Crystal & Space group & Case & Functional & Remark & Result & experimental value \\
\hline
orthorhombic PdAgSn$_8$ intermetallic & #21 & - & PBEsol & - & density of states within about 0.2 eV of the Fermi level 0.394 states/eV per atom & - \\
orthorhombic SnSiGe$_2$ & #42 & - & PBEsol & - & density of states within about 0.2 eV of the Fermi level 0.060 states/eV per atom & - \\
monoclinic NbTaCN & #6 & ε$_{biax}$ = +2% in the (001) plane, all other strains zero & PBEsol & - & mean distance to the nearest neighbour 2.252 Å; shortest distance from Nb to its first shell of neighbours 2.257 Å; longest distance from Nb to its first shell of neighbours 2.300 Å & - \\
orthorhombic PbZrO$_3$ (lead zirconium oxide) & #38 & - & MACE-MPA-0 (machine-learned potential) & without LO-TO splitting & highest zone-center phonon 537 cm⁻¹ & - \\
SnWS$_3$Se & - & atomically thin sheet & r2SCAN & doubtful & work function 6.0 eV & - \\
Sc2ZnSnO6 & P-6m2 & - & MACE-MPA-0 (machine-learned potential) & without LO-TO splitting & highest zone-center phonon 633 cm⁻¹ & - \\
cubic perovskite PbGeO$_3$ & - & - & vdW-DF-cx & - & volume 12 Å³ per atom & PbGeO3 (R-3): volume 17.08 Å³/atom (293 K, diffraction) \\
monoclinic PdNi$_7$Si$_8$ (palladium nickel silicide) & #8 & -3% (001) biaxial strain & MACE-MPA-0 (machine-learned potential) & - & volume 12 Å³ per atom & - \\
monoclinic Ge$_5$SiP$_6$ & #8 & under uniaxial strain of +1.2% in the [100] direction & PBE+D3(BJ) & - & energy relative to the unstrained cell 0.247 meV/atom; uniaxial stress, positive in tension 0.404 GPa & - \\
HgGeSe$_2$ & - & atomically thin sheet & HSE06 & doubtful: the step to a band edge, which was taken from another method's bands, may not hold here & electron affinity 5.4 eV & - \\
CaAg2GeO4 & I-42m & - & PBEsol & without LO-TO splitting & highest zone-center phonon 707 cm⁻¹ & - \\
trigonal Sn₃ReS₄Se₄ & P3m1 & at 4 GPa & PBE+D3(BJ) & - & density of states within about 0.4 eV of the Fermi level 0.381 states/eV per atom & - \\